Simulation summary

Be12 Zr1 (space group No. 139) by PET-OMat-S (machine-learned potential) → elastic stiffness coefficient c44 115.0 GPa, Hill-averaged Poisson ratio 0.112, longitudinal sound speed in the polycrystalline material 10.05 km/s, transverse sound velocity v_t of the polycrystalline aggregate 6.641 km/s, Debye temperature (elastic) 1037 K
cubic GaN, +1.5% uniaxial deformation along [111], cell otherwise fixed by GFN1-xTB (tight binding) (remark: without LO-TO splitting) → maximum zone-center phonon frequency (no LO-TO splitting) 404 cm⁻¹ [experiment: unstrained GaN (F-43m): highest zone-centre phonon 552 cm⁻¹]
Co2 Pd1 Pt1 (space group No. 47) by PBE → calculated E_gap 0.00 eV
Br1 Cl4 Li5 (space group No. 166) by BLYP (remark: doubtful: it includes the strain energy of another functional's geometry) → enthalpy of formation -1.85 eV/atom
Ca1 O3 Ti1 (space group No. 38) by PBEsol → average high-frequency dielectric constant 5.587, polarization-averaged long-wavelength refractive index 2.364 [experiment: Ca1 O3 Ti1 (Pnma): electronic permittivity 6 (300 K); Ca1 O3 Ti1 (perovskite, Pnma): refractive index 2.38 (at 589 nm, single value)]
Co2 Pt1 Si4 Zr1 (space group No. 6), under an applied pressure of 8 GPa by PBEsol → calculated density 8.217 g cm⁻³, mean distance to the closest neighbouring atom 2.303 angstrom, average distance from the Co site to its first coordination shell 2.409 angstrom
Ag5 Ir5 Na1 Y1 (space group No. 35), under an applied pressure of 12 GPa by PBEsol → mean atomic volume 16.9 Å³ per atom
GaSe, sheet, +2% biaxial strain in its plane by MACE-MPA-0 (machine-learned potential) (remark: without LO-TO splitting) → maximum zone-center phonon frequency (no LO-TO splitting) 273 cm⁻¹